Simulation summary

At the DFT-r2SCAN level, Sc substituting for Y (next to 6 N and 2 O) in YTaN2O (Pmc21) (1 in 8) shows a calculated widest gap near the Fermi level of 1.903 eV and a calculated gap between filled and empty levels of 1.903 eV. Experiment gives undoped YTaN2O (alloy, Pnma) a band gap of 2.1 eV (diffuse reflectance).